At the HSE06 level, Cs2NaIrO6 (Fm-3m) shows an E_form of -0.78 eV per atom.
At the HSE06 level, wurtzite cadmium oxide shows an atomic volume of 16.3 Å³ per atom. Experimentally, CdO (Fm-3m) has a volume of 12.94 Å³/atom (diffraction).